Compound  Space group  System  Theory  Remark  Result  experimental value
Al2AsSb  R3m  -1% biaxial strain in the (11-20) plane  CHGNet 0.3.0 (machine-learned potential)  -  lowest optical phonon at the zone centre (negative if imaginary) 29.91 cm⁻¹  -
trigonal ordered In0.5Ga0.5Sb  P3m1  -  PBE  -  lowest optical phonon at the zone centre (negative if imaginary) 34.33 cm⁻¹  -
rhombohedral Li2TaNbO6 (lithium tantalum niobium oxide)  R-3  (0001) plane strained biaxially by +2.4%, remaining dimensions unchanged  PET-OMAD-S (machine-learned potential)  -  energy relative to the unstrained cell 10.69 meV/atom; mean in-plane stress, positive in tension 6.423 GPa  -
MoRu  P-6m2  -0.8% biaxial strain in the (0001) plane  PBEsol  -  volume 14.1 Å³/atom  -
tetragonal Ru-Pt compound RuPt  P4/mmm  (001) in-plane biaxial strain of -0.8%  PET-OMAD-S (machine-learned potential)  -  energy relative to the unstrained cell 2.790 meV/atom; mean in-plane stress, positive in tension -4.026 GPa  -
rhombohedral BaZrO2 (barium zirconium oxide)  R3m  under uniaxial strain of -1% in the [0001] direction  PBE  doubtful  density of states within about 0.2 eV of the Fermi level 0.270 states/eV per atom  -
orthorhombic Cu3Se2 (copper selenide)  Cmm2  (001) in-plane biaxial strain of -1.2%  SCAN  -  density of states within about 0.2 eV of the Fermi level 0.823 states/eV per atom  -
TaVN2  Pmm2  -3% uniaxial strain along [100], other dimensions held  revPBE  -  density of states within about 0.2 eV of the Fermi level 0.112 states/eV per atom; energy relative to the unstrained cell 24.19 meV/atom; uniaxial stress, positive in tension -26.29 GPa  -
tetragonal BaNiSnTe4 (barium nickel tin telluride)  I-4  (001) in-plane biaxial strain of +1.5%  PBE  -  density of states within about 0.2 eV of the Fermi level 0.411 states/eV per atom; energy relative to the unstrained cell 1.511 meV/atom; mean in-plane stress, positive in tension 0.551 GPa  -
cubic HfP (hafnium phosphide)  Fm-3m  -  PET-OMat-S (machine-learned potential)  -  bulk modulus 139 GPa  -
ZrTiO4  R-3m  -  MACE-MPA-0 (machine-learned potential)  -  formation energy -3.17 eV/atom  ZrTiO4 (Pbcn): formation enthalpy = -2024.1 kJ/mol (298 K)
hexagonal SiP2O7  P63/m  -  PBE  -  electron effective mass 0.54 m_e  -
trigonal PbMgSeTe  P3m1  at 1.5 GPa  WC  -  volume 32.7 Å³/atom  -
hexagonal Ta2NbN3 (tantalum niobium nitride)  P-6  -  PET-OMat-S (machine-learned potential)  -  shear modulus (Hill average) 175.4 GPa; Young's modulus (Hill average) 440.2 GPa; elastic constant C11 504.3 GPa; elastic constant C12 213.0 GPa; elastic constant C13 159.9 GPa; elastic constant C33 622.8 GPa  -
Mn2Ni4InSb  R-3m  -  PBE  -  volume 13.9 Å³/atom  -
Ag2ZnSnS4  I-42m  +5.4% shear strain between [110] and [001]  PBE  -  lowest optical phonon at the zone centre (negative if imaginary) 43.83 cm⁻¹  -
cubic SiO2  P213  -  PBEsol  -  volume 15.3 Å³/atom  volume = 15.29 Å³/atom (diffraction)
cubic CaTa2O6 (calcium tantalum oxide)  Fm-3m  -  SevenNet-0 (machine-learned potential)  -  bulk modulus 203 GPa  -
rhombohedral CdSn3S2Se2  R-3m  (0001) in-plane biaxial strain of +1%  PET-OMAD-S (machine-learned potential)  -  volume 24.1 Å³/atom  -
rhombohedral Na3SbSeS3  R3m  -  LDA  -  hole mass (harmonic mean over directions) 0.875 m_e  -
rhombohedral NiO (nickel oxide)  R-3m  (0001) in-plane biaxial strain of -1.5%  AM05+U  -  magnetic moment 0.00 μB/atom  -
trigonal Pb2SiGeN4  P3m1  (0001) in-plane biaxial strain of +1%  LDA  -  calculated smallest direct gap 1.400 eV  -
BiSbI6  -  nanosheet, under an in-plane biaxial strain of +1.6%  SevenNet-l3i5+D3(BJ) (machine-learned potential)  -  energy relative to the unstrained cell 1.749 meV/atom; mean in-plane stress, positive in tension 0.272 N/m  -
orthorhombic Fe-Co-Pd-Ni compound Fe4CoPdNi2  Amm2  (001) in-plane biaxial strain of +4.5%  PET-OMat-S (machine-learned potential)  -  energy relative to the unstrained cell 32.83 meV/atom; mean in-plane stress, positive in tension 9.328 GPa  -